Simulation summary

| crystal | symmetry | case | method | remark | result | observed |
|---|---|---|---|---|---|---|
| Bi₂Te₃ | R3̄m | isolated sheet, 2-layer stack | PBEsol+D3(BJ) | - | cleaving energy 0.8 J/m² | - |
| GaAlS₃ | P1̄ | Br substituting for S (next to 3 Al and 1 Ga), substitution level 1/18 | DFT (PBE) | doubtful: the cells may differ in a second way, such as a distortion that only some of them made, so their differences needn't come from the stated change | lattice parameter a 3.635 angstrom; length of lattice vector b 7.144 angstrom; c-axis length 8.014 angstrom; relative change in mean atomic volume 1.805 % | - |
| Zn₂PBr | R3m | isolated sheet, 1-layer | PBE+rVV10L | doubtful | electron affinity χ 3.7 eV | - |
| CuCrBr₄ | P2/m | - | vdW-DF2 | - | computed E_gap 0.0 eV | - |
| SnCSi6 | R3m | - | DFT (LDA) | - | computed E_gap 0.0 eV | - |
| CoNiSi₄(112̄0) surface | R3̄m | thickness t = 3.8 Å | DFT (PBEsol) | doubtful | near-Fermi-level density of states (DOS, window half-width ≈ 0.2 eV) 0.498 states/eV per atom | - |
| SnGe | Imm2 | - | PET-OMat-S (machine-learned potential) | - | V/N 30 Å³ per atom | - |
| ScInN2 | R-3m | (10-10) surface, 4.7 Å film | DFT (PBEsol) | - | surface energy per unit area 2.5 J/m² | - |
| TaNbC2 | P-6m2 | (11-20) surface, 9.1 Å film | RPBE | - | near-Fermi-level density of states (DOS, window half-width ≈ 0.2 eV) 0.557 states/eV per atom | - |
| Hg2TeSe | P-4m2 | - | DFT (PBEsol) | - | V/N 32 Å³ per atom | - |
| Fe₃Ni(010) surface | Cmmm | thickness t = 5.8 Å | WC | - | near-Fermi-level density of states (DOS, window half-width ≈ 0.2 eV) 0.925 states/eV per atom; spin polarisation near the Fermi level -52.67 %; largest single-site spin moment (m_max) 2.770 μB | - |
| cubic Ca₃NAs | - | - | DFT (PBE) | - | V/N 22 Å³ per atom | Ca3NAs (Pnma): volume = 21.45 Å³/atom (diffraction) |